Simulation summary

formula; space group; case; lab value; method; average volume per atom [Å³ per atom]
Mg₂HgZnPo₄; I-42m, tetragonal; -; -; r2SCAN+rVV10; 35.4
cubic perovskite CaNiH₃; -; -; volume 8.96 Å³/atom (diffraction); PBEsol; 8.4
Rh2BeGe; Fm-3m; -; -; r²SCAN; 12.2
InVMoO₇; R3, rhombohedral; -; -; r²SCAN; 19.0
Pb₂Fe₂O₅; I-4m2, tetragonal; -; -; PBE+U; 17.3
Bi2CdO6; P-31m; -; Bi2CdO6 (P321): volume 13.93 Å³/atom (diffraction); r2SCAN+rVV10; 14.6
Cs₂SnAs₂; Ibam, orthorhombic; -; volume 39.40 Å³/atom (diffraction); PBE; 41.7
YAuAl; P-62m, hexagonal; spin-paired calculation; -; r²SCAN; 20.8
RbSe; P-62m; -; -; PBE; 40.6
Ac₂O₃; P-3m1, trigonal; -; volume 18.16 Å³/atom (diffraction); PBE; 18.6
Na₂PdO₃; C2/m, monoclinic; -; -; PBE; 11.5
Mg₅Mn₂Sn₂Te₃; I4/mmm, tetragonal; -; -; r²SCAN; 23.7